ordered PtS0.5Se1.5 in No. 156, Br on the Se site (site 1 of 3), 16.7% Br by r2SCAN+rVV10 → density of states within about 0.4 eV of the Fermi level 0.334 states/eV per atom
YFe6Ga6 in No. 71 by LDA → density of states within about 0.4 eV of the Fermi level 0.592 states/eV per atom, spin polarisation near the Fermi level -25.83 %, largest spin moment on one atom 1.997 μB; vs experimental value: YFe6Ga6 (alloy, I4/mmm): ordered moment = 1.68 μB (for Fe, 15 K, neutron powder diffraction)